{"compound": "CrRh4", "space_group": "I4/m, tetragonal", "system": "uniaxial strain ε = -1% along [100]", "method": "MGGAC", "net magnetic moment [μB per atom]": 0.35}
{"compound": "K2YInO4", "space_group": "P2/m", "method": "DFT-PBEsol", "volume [Å³ per atom]": 15.1}
{"compound": "A15 Cr3Ge", "method": "PET-OMAD-S (machine-learned potential)", "remark": "without LO-TO splitting", "highest zone-center phonon frequency [cm⁻¹]": 326}
{"compound": "Mg3MnO4", "space_group": "Pm-3m, cubic", "method": "PBEsol+DMFT", "largest lasting moment of a d shell in the paramagnet [μB]": 4.811, "largest instantaneous moment of a d shell [μB]": 4.829}
{"compound": "Ga4AlP3As2", "space_group": "Imm2, orthorhombic", "method": "vdW-DF3-opt2", "calculated smallest direct gap [eV]": 1.154}
{"compound": "Al3PAsSb", "space_group": "P3m1", "system": "+2.4% biaxial strain in the (11-20) plane", "method": "B3PW91", "calculated smallest direct gap [eV]": 1.408}
{"compound": "MgCN2", "space_group": "R-3m, rhombohedral", "method": "DFT-PBEsol", "remark": "without LO-TO splitting", "highest zone-center phonon frequency [cm⁻¹]": 2145}
{"compound": "Sn2S", "space_group": "P63/mmc", "method": "DFT-r2SCAN", "lowest optical phonon at the zone centre (negative if imaginary) [cm⁻¹]": -60.53}
{"compound": "SrO2", "space_group": "Immm, orthorhombic", "system": "at the lattice parameters of CaO2", "experiment": "unstrained SrO2 (I4/mmm): highest zone-centre phonon = 865 cm⁻¹ (powder, Raman)", "method": "MACE-MPA-0 (machine-learned potential)", "remark": "without LO-TO splitting", "highest zone-center phonon frequency [cm⁻¹]": 891}
{"compound": "Rh3In", "space_group": "Pm-3m", "method": "DFT-PBEsol", "calculated band gap [eV]": 0.00}
{"compound": "PbSbO2I", "space_group": "P21/m", "method": "r2SCAN+rVV10", "remark": "doubtful", "hole mass (harmonic mean over directions) [m_e]": 1.166}
{"compound": "Ta2WMo2", "space_group": "I4mm, tetragonal", "method": "PET-OMat-S (machine-learned potential)", "formation energy [eV per atom]": -0.17}
{"compound": "Mg6RuIn2", "space_group": "P-62m, hexagonal", "method": "MS1", "density of states within about 0.2 eV of the Fermi level [states/eV per atom]": 0.479}
{"compound": "BC8 Si", "system": "-1.6% equibiaxial strain in (001)", "experiment": "Si (Si-III (gamma), cubic, Ia-3): density = 2.559 g/cm³ (metastable, after pressure release)", "method": "DFT-r2SCAN", "density [g/cm³]": 2.610, "mean distance to the nearest neighbour [Å]": 2.309, "shortest distance from Si to its first shell of neighbours [Å]": 2.309, "longest distance from Si to its first shell of neighbours [Å]": 2.381, "strain normal to the (001) plane [%]": 0.658}
{"compound": "Sr2Zn", "space_group": "I4/mmm, tetragonal", "method": "DFT-r2SCAN", "Drude plasma energy (mean over directions) [eV]": 3.865, "Drude plasma energy (in the basal plane) [eV]": 3.865, "Drude plasma energy (along c) [eV]": 3.866, "resistivity times mean free path, ρλ (mean over directions) [10⁻¹⁶ Ω m²]": 19.07, "resistivity times mean free path, ρλ (in the basal plane) [10⁻¹⁶ Ω m²]": 18.24, "resistivity times mean free path, ρλ (along c) [10⁻¹⁶ Ω m²]": 20.98}
{"compound": "AgZnBiO4", "space_group": "I-4, tetragonal", "method": "DFT-r2SCAN", "calculated band gap [eV]": 0.00}